r2SCAN gives MgV2O4 (#63) an average volume per atom of 9.6 Å³ per atom. In experiments on MgV2O4 (Fd-3m), the volume is 10.66 Å³/atom (diffraction). N12 predicts that CaAl2As2 (R-3m) has an average volume per atom of 22.3 Å³ per atom. PET-OMat-S (machine-learned potential) gives Hf3NbN4 (#47) an average volume per atom of 11.5 Å³ per atom. OFR2 predicts that AlGeTaO6 (#102) has an average volume per atom of 10.0 Å³ per atom. r²SCAN+D3(BJ) predicts that 3R-NbS2 (under an applied pressure of 2 GPa) has an average volume per atom of 18.6 Å³ per atom. PBEsol gives Na4IrS4 (#12) (remark: not the ground state) an average volume per atom of 21.6 Å³ per atom. PET-OMat-S (machine-learned potential) predicts that Li2PbGeS3Se (#35) (ordered, space group Cm, 44% unlike pairs) has an average volume per atom of 22.5 Å³ per atom. PBEsol predicts that ZrRu3N4 (#65) has an average volume per atom of 10.0 Å³ per atom.